Simulation summary

When cesium nitrite (Cm) is calculated with DFT-r2SCAN, the ρ is 3.100 g/cc, the mean distance to the closest neighbouring atom is 1.716 Å, the c is 4.899 Å, the conventional-cell β is 117.3 deg and the ⟨d⟩ from the Cs site to its 7 NNs is 3.167 Å. In experiments on CsNO2 (cubic, Pm-3m), the density is 3.5 g/cm³.
When AgCuGa2Se4 (I-42m) is calculated with DFT-r2SCAN, the lowest optical phonon frequency at Γ (imaginary shown as negative) is 46.66 1/cm.
We ran TPSSh on gallium(II) sulfide (R-3m) and found that its theoretical bandgap is 2.3 eV. Experimentally, GaS (3-layer polytype, R-3m) has a band gap of 2.55 eV (film, room-temperature photoluminescence).
When CuHg2GaSe4 (I-4) (+2.25% [110]/[001] shear strain) is calculated with GAM, the lowest optical phonon frequency at Γ (imaginary shown as negative) is 31.59 1/cm.
When Cs2PtCl2Br2 (Pmm2) ((001) in-plane biaxial strain of -2%) is calculated with vdW-DF3-opt2, the V/N is 37 Å3/atom.
We ran PET-MAD-S 1.6 (machine-learned potential) on ScYTl2Te3S (Pm) and found that its Hill-averaged shear modulus G_H is 21.75 GPa, its VRH Young's modulus is 53.42 GPa, its Poisson's ratio (Hill) is 0.228, its longitudinal wave speed c_L in a polycrystal is 3.125 km s⁻¹, its polycrystalline transverse sound velocity is 1.855 km s⁻¹ and its elastic Debye temperature θ_D is 193.8 K.
We ran AM05 on Cu2AgZn (P4mm) and found that its theoretical bandgap is 0.0 eV.
We ran PET-OMat-S (machine-learned potential) on sodium gallate (R-3m) ((0001)-plane biaxial strain: +3%, cell clamped out of plane) and found that its strain energy is 19.19 meV/atom and its ⟨σ_∥⟩ (tension positive) is 8.988 GPa.